DFT results

PBEsol+D3(BJ) run on KIF2 (space group P63/mmc, no. 194) finished: volume = 24.7 Å³/atom
CHGNet 0.3.0+D3(BJ) (machine-learned potential) run on CH4 (methane) (space group C2/c, no. 15) finished: volume = 7.7 Å³/atom
hybrid DFT (HSE06) run on TiNiGa (space group P-62m), -1% biaxial strain in the (10-10) plane finished: volume = 13.5 Å³/atom; vs expt.: unstrained TiNiGa (P-62m): volume 14.08 Å³/atom (diffraction)
DFT (r2SCAN) run on Hg2MgSSe2 (space group Immm, no. 71) finished: volume = 22.1 Å³/atom
DFT (PBEsol) run on CN (space group Pnnm), +0.5% biaxial strain in the (010) plane finished: volume = 6.2 Å³/atom
TM run on SrS4 (strontium tetrasulfide) (space group P2/m, no. 10) finished: volume = 24.0 Å³/atom
DFT (PBEsol) run on Sr2GeO4 (strontium orthogermanate) (space group Ama2, no. 40), -3% equibiaxial strain in (010) finished: volume = 15.1 Å³/atom
PET-OMAD-S (machine-learned potential) run on AgCu2Nb (space group P4/mmm, no. 123) finished: volume = 14.3 Å³/atom
HISS run on Ti2NiAl3 (space group R-3m) finished: volume = 14.5 Å³/atom
DFT-LDA run on Al3InSb3As (space group P3m1, no. 156) finished: volume = 28.1 Å³/atom
DFT-LDA run on SrBa3S4 (space group R-3m) finished: volume = 29.7 Å³/atom
SOGGA run on Ag2AuPt (space group P-6m2, no. 187) finished: volume = 15.9 Å³/atom
r2SCAN+D3(BJ) run on Pt3HfS8 (space group P-3m1, no. 164), +1.5% equibiaxial strain in (0001) finished: volume = 19.7 Å³/atom
OFR2 run on Sc6InGa2S3 (space group C2/m) finished: volume = 19.4 Å³/atom
hybrid DFT (HSE06) run on MnTi7Ge4 (space group C2/m, no. 12), -0.8% equibiaxial strain in (001) finished: volume = 15.2 Å³/atom
hybrid DFT (HSE06) run on NbRu2Al (space group Fm-3m) finished: volume = 14.4 Å³/atom; vs expt.: volume 14.43 Å³/atom (diffraction)